Computed values

At the DFT (LDA) level, CSi₇ in Amm2 (+2.4% biaxial strain in the (100) plane, other dimensions held) shows a computed band gap Eg of 0.00 eV.

According to DFT-PBEsol, SrTiO₃ in Amm2 (at 4.5 GPa) has a volume of 11.6 Å³ per atom. As measured, SrTiO3 (Pm-3m) at ambient pressure has a volume of 11.91 Å³/atom (diffraction).

At the PET-OMat-S (machine-learned potential) level, MnFe6Co in P4/mmm shows a polycrystalline shear modulus in the Voigt-Reuss-Hill approximation of 84.66 GPa, a Hill-averaged Young's modulus of 216.7 GPa, an elastic constant C11 of 244.0 GPa, an elastic constant C12 of 124.7 GPa, an elastic constant C13 of 123.9 GPa and an elastic constant C33 of 240.5 GPa.

At the DFT-PBE level, TiSiC₂ in Cm (+2.4% biaxial strain in the (001) plane) shows a directionally averaged hole effective mass (harmonic mean) of 0.986 m_0, a strain energy Es of 13.85 meV/atom and a ⟨σ∥⟩ (tension positive) of 7.649 GPa.